Q: What does PBE give for a lead substitutional on indium (Pb_{In}) in AuInSeTe (space group R3m, No. 160) (1 in every 7 substituted) (remark: doubtful)?
A: The density of states within about 0.4 eV of the Fermi level is 0.209 states/eV per atom.

Task: estimate the PET-MAD-S 1.6+D3(BJ) (machine-learned potential) result for an antimony substitutional on selenium (Sb_{Se}) (site 2 of 5) in Mo4Se5Te3 (space group P3m1, No. 156) (1 in every 15 substituted).
Answer: substitution energy 1.45 eV

Q: What does r2SCAN give for BaSrHfTiO6 (space group Pmm2, No. 25)?
A: The volume is 13.4 Å³/atom.

Task: estimate the HSE06 result for a B2NP(11-20) slab (space group P3m1, No. 156) (5.8 Å thick layer).
Answer: ionization energy 5.78 eV

Q: What does PBE give for a TiCoSi(001) slab (space group Pnma, No. 62) (13.8 Å thick layer)?
A: The mean distance to the nearest neighbour is 2.375 Å, the distance between the film's outermost nuclei is 12.48 Å and the shortest distance between two atoms is 2.245 Å.

Task: estimate the PET-OMAD-S (machine-learned potential) result for Nb2Se3 (space group P2_1/m, No. 11).
Answer: volume 19.6 Å³/atom
In the lab, Nb2Se3 (P21/m) shows a volume of 20.02 Å³/atom (diffraction).

Task: estimate the PBEsol result for a bcc Fe(001) slab (space group Im-3m, No. 229) (12.7 Å thick layer).
Answer: work function 3.96 eV
Experimentally, it has a work function of 4.67 eV ((001) face).

Q: What does r2SCAN give for a tetragonal ZrO2(100) slab (7.2 Å thick layer)?
A: The theoretical band gap is 4.01 eV.
Measurements on bulk ZrO2 (tetragonal, P42/nmc) find a band gap of 5.8 eV.

Task: estimate the HSE06 result for an In2GaAs3(100) slab (space group I-4m2, No. 119) (8.4 Å thick layer).
Answer: ionization energy 5.26 eV

Q: What does PBEsol give for a CrSb2(001) slab (space group Pnnm, No. 58) (7.8 Å thick layer) (remark: not the ground state)?
A: The work function is 4.33 eV.

Task: estimate the revTPSS result for a neutral arsenic vacancy defect (Vac_{As}) (next to 4 Al) in In2Al3As5 (space group Cm, No. 8) (simulation box of 30 atoms) (remark: doubtful: the moment doesn't fit the electron count, so bands are partly filled on this k-mesh).
Answer: net spin moment of the cell 0.573 μB and largest spin moment on one atom 0.065 μB

Task: estimate the PET-OMat-S+D3(BJ) (machine-learned potential) result for a neutral Cu vacancy in CuInPI (space group I212121) (32-atom cell, from the pure elements).
Answer: formation energy 0.38 eV